| Compound | Symmetry | System | Method | Remark | Result | experiment |
|---|---|---|---|---|---|---|
| hcp Ru | #194 | (0001) plane strained biaxially by -0.8% | EAM (force field) | - | average volume per atom 13 A^3/atom | unstrained Ru (P63/mmc): volume = 13.57 Å³/atom (diffraction) |
| BeMnSe2 | #122 | - | SevenNet-0 (machine-learned potential) | - | enthalpy of formation -0.6 eV atom⁻¹ | - |
| CmPt2 | #227 | at 6 GPa | N12 | - | average volume per atom 18 A^3/atom | - |
| BaSrO4 | #12 | at 4 GPa | GW (G0W0@HSE06) | - | calculated lowest direct bandgap 5.247 eV; median optical transition energy 12.80 eV | - |
| CaCoAuSi2 | #119 | - | PBEsol | - | polycrystalline shear wave velocity 2.874 km/s; θD from elastic constants 375.0 K | - |
| Na2BiFeO4 | #10 | cell parameters taken from Na2TlFeO4 | PBEsol | - | calculated band gap 0.4 eV | - |
| Cu2B2SSe3 | C2 | C2 order with 42% unlike pairs | MACE-MPA-0+D3(BJ) (machine-learned potential) | - | polycrystalline shear wave velocity 2.609 km/s; θD from elastic constants 344.5 K | - |
| HfPdFeGa | #119 | - | PBEsol | - | polycrystalline shear wave velocity 2.140 km/s; θD from elastic constants 292.6 K | - |
| TlPdF3 | #221 | - | sX-LDA | - | calculated band gap 0.0 eV | - |
| BaLaMn2S5 | #123 | (001) plane strained biaxially by +0.75% | PBEsol | doubtful | energy relative to the unstrained structure 1.107 meV per atom | - |
| VWNi8 | #47 | - | SG4 | - | average volume per atom 11 A^3/atom | - |
| Sn7S3SeTe3 | #160 | - | LDA | doubtful: the gap is so narrow that the bands may be crossed or inverted | calculated lowest direct bandgap 0.260 eV | - |